Hf2TeSH2Br2 (space group Pm) by optPBE-vdW -> volume 20.4 Å³/atom
tetragonal LaYMg₆ (space group No. 123) by r2SCAN+D3(BJ) -> volume 24.8 Å³/atom
tetragonal ordered In₀.₂Ga₀.₈Sb (space group No. 82) by MACE-MPA-0 (machine-learned potential) -> volume 31.0 Å³/atom
rhombohedral GeCr₂VSe₆ (space group No. 146) by MACE-MPA-0 (machine-learned potential) -> volume 21.1 Å³/atom
orthorhombic Rb₂GeCl₃Br (space group No. 42) by DFT-PBEsol -> volume 31.8 Å³/atom
Sc2BiO2 (space group I4/mmm) by DFT-PBEsol -> volume 16.7 Å³/atom
orthorhombic GaAl₂NP₂ (space group No. 44) by r2SCAN-L -> volume 16.7 Å³/atom
tetragonal TiRu₂Ni₃Al₄ (space group No. 99) by DFT-r2SCAN -> volume 12.7 Å³/atom
monoclinic ordered ZrS₁.₇₅Se₀.₂₅ (space group No. 8) by rVV10 -> volume 23.5 Å³/atom
Ag8In2Sn (space group C2/m) by r2SCAN+D3(BJ) -> volume 18.3 Å³/atom
TiNbCN (space group C2/m) by MACE-MPA-0 (machine-learned potential) -> volume 10.5 Å³/atom
tetragonal ordered MgS₀.₅Te₀.₅ (space group No. 122) by DFT-HSE06 -> volume 27.7 Å³/atom
monoclinic Cd₂HgTe₃ (space group No. 9) by DFT-HSE06 -> volume 35.4 Å³/atom
orthorhombic FeCo (space group No. 51) by DFT-PBEsol -> volume 10.0 Å³/atom; vs measured: FeCo (Pm-3m): volume = 11.66 Å³/atom (diffraction)
orthorhombic Mn₂ReCdGe₂ (space group No. 66) by DFT-HSE06 -> volume 18.5 Å³/atom
monoclinic ordered Cd₀.₂₅Hg₀.₂₅Zn₀.₅Te₀.₇₅Se₀.₂₅ (space group No. 6) by Stillinger-Weber (force field) -> volume 29.5 Å³/atom
orthorhombic Cu₃Au₅In (space group No. 44) by PET-MAD-S 1.6 (machine-learned potential) -> volume 16.2 Å³/atom
tetragonal CsK₂Br₃ (space group No. 139) by DFT-r2SCAN -> volume 41.1 Å³/atom
orthorhombic LuPd₂Si (space group No. 62) by DFT-PBEsol -> volume 16.5 Å³/atom
HfZrTi2S8 (space group C2/m) by r2SCAN+D3(BJ) -> volume 20.8 Å³/atom
monoclinic BaSrAgB₂S₆ (space group No. 8) by TM -> volume 21.8 Å³/atom
triclinic ordered Hf₀.₂₅Ti₀.₇₅Se₂ (space group No. 1) by DFT-HSE06 -> volume 20.7 Å³/atom
Sr2IrPtSn4 (space group Amm2) by SevenNet-l3i5 (machine-learned potential) -> volume 25.3 Å³/atom
trigonal LaSc₂NO₂ (space group No. 164) by DFT-r2SCAN -> volume 12.9 Å³/atom